DFT results

Within r2SCAN shifted to the HSE06 gap, hafnon (HfSiO4) is found to have a refractive index at 589 nm (E ⊥ c) of 1.86 and an index of refraction along c at a wavelength of 589 nm of 1.92.

Cs3Hg2PdF9 in P-3m1 was studied in r2SCAN shifted to the HSE06 gap, where its refractive index at 589 nm (E ⊥ c) equals 1.81 and its index of refraction along c at a wavelength of 589 nm equals 1.77.

Within r2SCAN shifted to the HSE06 gap, orthorhombic Ag2SO4 is found to have a RI at 589 nm (along a) of 1.84, an index of refraction along b at a wavelength of 589 nm of 1.82 and an index of refraction along c at a wavelength of 589 nm of 1.81. In the lab, it shows a refractive index of 1.758.

alpha-MgH2 in P42/mnm, #136 was studied in r2SCAN shifted to the HSE06 gap, where its refractive index at 589 nm (E ⊥ c) equals 1.89 and its index of refraction along c at a wavelength of 589 nm equals 1.90. In the lab, it shows a refractive index of 1.95 (alpha, rutile type, at 589.3 nm, in the basal plane, optical measurement) and a refractive index of 1.96 (alpha, rutile type, at 589.3 nm, along c, optical measurement).